## lanthanum hexaboride [Pm-3m], ε_[001] = -1.5%, uniaxial
PBEsol+D3(BJ) results
average volume per atom: 9.7 Å³/atom
lab value: unstrained LaB6 (Pm-3m): volume = 10.26 Å³/atom (diffraction)

## lithium zinc thiophosphate [I-4], pressurized to 0.5 GPa
r2SCAN results
average volume per atom: 21.0 Å³/atom
lab value: LiZnPS4 (I-4) at ambient pressure: volume = 20.96 Å³/atom (diffraction)

## chalcopyrite ZnGeAs2 [I-42d]
PBE+D3 results
bulk modulus B: 70 GPa

## ordered Ga$_{0.75}$Al$_{0.25}$As [Pm], +2% equibiaxial strain in (001), other strain components zero
PBEsol results
CBM effective mass: 0.03 m0